Simulation summary

Compound & Space group & Case & Method & Remark & Result & lab value \\
\hline
Ca$_{3}$Zn$_{5}$S$_{5}$Se$_{3}$ & P3m1 & - & r2SCAN0 & - & computed direct band gap 3.288 eV & - \\
PbTe & P6$_{3}$/mmc & +0.8% [11$\bar{2}$0] uniaxial strain & GAM & - & atomic volume 39.4 Å^3/atom & unstrained PbTe (Fm-3m): volume 33.36 Å³/atom (120 K, diffraction) \\
MgCdO2 & I-42d & - & HSE06 & doubtful: it includes the strain energy of another functional's geometry & formation energy from the elements -1.88 eV/atom & - \\
CdMgSSe & R3m & +1.5% biaxial strain in the (0001) plane & r2SCAN & - & perpendicular strain ε$_{⊥}$ along the (0001) normal -1.224 % & - \\
ordered Ga$_{0.75}$Al$_{0.25}$P & P3m1 & - & r2SCAN & - & lowest zone-center optical phonon frequency (negative if imaginary) 67.87 cm^-1; average κ$_{L}$ at 300 K 64.00 W/(m K); κ$_{L}$ perpendicular to c at 300 K 71.00 W/(m K); mean κ$_{lat}$ of the monoisotopic crystal at T = 300 K 66.44 W/(m K) & - \\
Y$_{3}$Rh$_{2}$Ag & P4/mmm & cell parameters taken from Sc$_{3}$Rh$_{2}$Ag & PBEsol & - & ρλ product along [001] 16.38 10⁻¹⁶ Ω m² & - \\
CrAu$_{5}$ & C2/m & - & r2SCAN & not the ground state & electronic DOS in a window of about ±0.4 eV centered on the Fermi energy 0.365 states/eV per atom; spin polarization ratio near the Fermi energy 23.97 %; largest local spin magnetic moment μ$_{spin}$ 4.006 Bohr magnetons & - \\
ZrAgZn & P$\bar{6}$m2 & - & HSE06 & - & formation energy from the elements -0.15 eV/atom & - \\
ScCu$_{3}$Ga$_{2}$O$_{6}$ & P$\bar{3}$m1 & - & AK13 & - & CBM effective mass 0.55 m₀ & - \\
pyrite-type ZnO$_{2}$ & - & - & HSE06 & - & formation energy from the elements -0.78 eV/atom & formation enthalpy -300 kJ/mol \\
La2CuO2 & I4/mmm & - & LDA & - & atomic volume 19.8 Å^3/atom & - \\
C40 TaSi$_{2}$ & P6$_{2}$22 & P = 10 GPa & SevenNet-0 (machine-learned potential) & - & lowest zone-center optical phonon frequency (negative if imaginary) 88.47 cm^-1 & - \\
LaPdHgGa₂ & No. 22 & - & PBEsol & - & atomic volume 20.4 Å^3/atom & - \\
Ti$_{2}$SnS$_{2}$Se$_{4}$ & P3m1 & cell parameters taken from Hf$_{2}$SnS$_{2}$Se$_{4}$ & r2SCAN+D3(BJ) & - & mean nearest-neighbour (NN) spacing 2.581 Å; mean Ti-site bond distance (CN = 6) 2.571 Å & - \\
YNiSb & F$\bar{4}$3m & (001) biaxial strain, ε = -2.4% & LDA & - & computed electronic band gap 0.24 eV & - \\
ordered Cs$_{0.5}$Rb$_{1.5}$Se & P$\bar{4}$m2 & - & r2SCAN & - & unit-cell parameter a 5.771 Å; c-axis lattice parameter 8.160 Å; density 3.344 g/cm^3; mean nearest-neighbour (NN) spacing 3.522 Å & - \\